DFT results

DFT-PBE run on alpha-Ga2O3 [R-3c], -0.5% biaxial strain in the (11-20) plane finished: lattice strain perpendicular to the (11-20) planes = 0.389 %
PET-OMat-S (machine-learned potential) run on Zr3HfO8 [Amm2], -1% biaxial strain in the (010) plane finished: average volume per atom = 11 Å³/atom
PBE+D3 run on Al3NPAs [P3m1], -0.75% uniaxial strain along [0001] finished: average volume per atom = 18 Å³/atom
SevenNet-l3i5+D3(BJ) (machine-learned potential) run on Al3ScO6 [R3] finished: frequency of the lowest Γ-point optical mode (negative values denote imaginary frequencies) = 246.1 cm^-1
DFT-PBEsol run on Al2Pt3Co3 [Fmmm], no spin finished: average DOS within approximately ±0.4 eV of the Fermi level = 1.268 states/eV per atom, total energy with respect to the ferromagnetically initialised solution = 68.14 meV per Co atom
DFT-PBE run on ZrHfO4 [C2/m] finished: density = 6.391 g/cm^3, average nearest-neighbour interatomic distance = 2.077 angstrom, lattice constant a = 11.44 angstrom, b-axis lattice constant = 4.025 angstrom, cell length c = 8.050 angstrom, cell angle beta (conventional cell) = 110.6 deg
MACE-MPA-0 (machine-learned potential) run on SnGeTe4 [Cmmm] (remark: doubtful: it relaxed to a cell whose proportions differ from the given one's by over 8%) finished: average volume per atom = 34 Å³/atom
LAK run on KHgBr3 [R3c] (remark: doubtful: it includes the strain energy of another functional's geometry) finished: heat of formation = -1.2 eV atom⁻¹; vs observed: KHgBr3 (phase not stated): formation enthalpy -550.2 kJ/mol
PBE0 run on GeSi2 [P-3m1] finished: calculated minimum direct band gap = 2.642 eV
EAM (force field) run on Ni3Co2Fe3 [P-4m2] finished: average volume per atom = 11 Å³/atom
DFT (LDA) run on Sc2GeSnO6 [R3] (remark: doubtful: it includes the strain energy of another functional's geometry) finished: heat of formation = -2.7 eV atom⁻¹
DFT-PBE run on brookite TiO2, -4.5% biaxial strain in the (001) plane finished: lattice constant a = 4.945 angstrom, b-axis lattice constant = 8.847 angstrom, cell length c = 5.758 angstrom, density = 4.211 g/cm^3, average nearest-neighbour interatomic distance = 1.862 angstrom, smallest first-neighbour distance of titanium = 1.854 angstrom; vs observed: TiO2 (Pbca): a = 5.138 Å (single crystal, 298 K, single-crystal X-ray diffraction, on the paper's own axes); unstrained TiO2 (brookite, Pbca): density 4.14 g/cm³
DFT-PBE run on cubic perovskite SrNbO3 [Pm-3m], -2.25% biaxial strain in the (001) plane, other dimensions held finished: energy relative to the unstrained structure = 19.35 meV per atom, ⟨σ_∥⟩ (tension positive) = -10.86 GPa
DFT-r2SCAN run on ZnCuO2 [P3m1] finished: average DOS within approximately ±0.4 eV of the Fermi level = 0.421 states/eV per atom, spin polarisation of the electronic states near the Fermi level = -73.99 %, maximum local spin moment = 0.630 μ_B
DFT (LDA) run on TiCrLiO4 [Imma], +2.4% biaxial strain in the (010) plane, other dimensions held finished: maximum local spin moment = 2.491 μ_B
DFT-PBEsol run on Al5P2As2Sb [Imm2] finished: electron band mass = 0.35 m₀
DFT-r2SCAN run on KAgGeS3 [P21] finished: heat of formation = -0.7 eV atom⁻¹
r²SCAN+D4 run on GaAgSeTe [R3m], on the lattice of InGaSeTe finished: average DOS within approximately ±0.2 eV of the Fermi level = 0.732 states/eV per atom, mean Fermi velocity ⟨v_F⟩ = 4.167 10⁵ m/s
PET-OMat-S (machine-learned potential) run on Ru6GeSi [R-3m] finished: elastic tensor component C11 = 370.4 GPa, elastic tensor component C12 = 245.4 GPa, elastic tensor component C13 = 140.4 GPa, elastic tensor component C33 = 319.4 GPa, elastic tensor component C44 = -809.3 GPa
DFT (LDA) run on Hg2ZnSe2Te [Immm], on the lattice of Cd2ZnSe2Te finished: average DOS within approximately ±0.2 eV of the Fermi level = 0.407 states/eV per atom
RPBE run on LaBiFe2O6 [R32], at 5 GPa finished: net spin moment = 0.6 μB/atom
MACE-MPA-0 (machine-learned potential) run on Cr2TaCN2 [Amm2] finished: shear modulus (VRH average) = 137.2 GPa, Young's modulus (Voigt–Reuss–Hill average) = 350.1 GPa, VRH Poisson's ratio = 0.276, polycrystalline longitudinal elastic wave velocity v_l = 6.716 km/s, polycrystalline transverse sound velocity = 3.737 km/s, Debye temperature derived from elastic moduli = 592.3 K
PET-OMat-S+D3(BJ) (machine-learned potential) run on AlLi3N2 [I4_1/amd] finished: average volume per atom = 9 Å³/atom; vs observed: AlLi3N2 (Ia-3): volume 8.87 Å³/atom (diffraction)
PBE0@PBE run on ZrGe2SiO8 [Pmmm] finished: calculated band-gap energy = 3.9 eV
SevenNet-0 (machine-learned potential) run on Sn3Cu5 [P-6m2] finished: average volume per atom = 17 Å³/atom
DFT-PBEsol run on Al2Mo3Nb3 [Pmm2], -0.8% uniaxial strain along [100] finished: average volume per atom = 16 Å³/atom
revPBE run on Cs2Te [P6_3/mmc] finished: calculated band-gap energy = 2.0 eV; vs observed: Cs2Te (Pnma): band gap 3.3 eV
GLLB-SC run on ZrHfSi2O8 [I-4], +2% uniaxial strain along [001] finished: hole effective mass m_h* harmonically averaged over directions = 1.651 m₀
DFT-r2SCAN run on RhRu2 [Cmcm], -1% biaxial strain in the (100) plane finished: lattice constant a = 8.176 angstrom, b-axis lattice constant = 4.641 angstrom, cell length c = 4.244 angstrom, density = 12.58 g/cm^3, average nearest-neighbour interatomic distance = 2.629 angstrom, smallest first-neighbour distance of rhodium = 2.637 angstrom
DFT-PBEsol run on Zn2HgPbTe4 [Cm] finished: calculated minimum direct band gap = 1.116 eV
optB88-vdW run on Ti [Im-3m], at 2 GPa finished: average DOS within approximately ±0.2 eV of the Fermi level = 2.155 states/eV per atom, mean Fermi velocity ⟨v_F⟩ = 3.090 10⁵ m/s, enthalpy relative to the P6/mmm phase = 110.5 meV per atom
rSCAN run on CoIr [P6_3/mmc], +3.6% biaxial strain in the (0001) plane (remark: not the ground state) finished: maximum local spin moment = 2.236 μ_B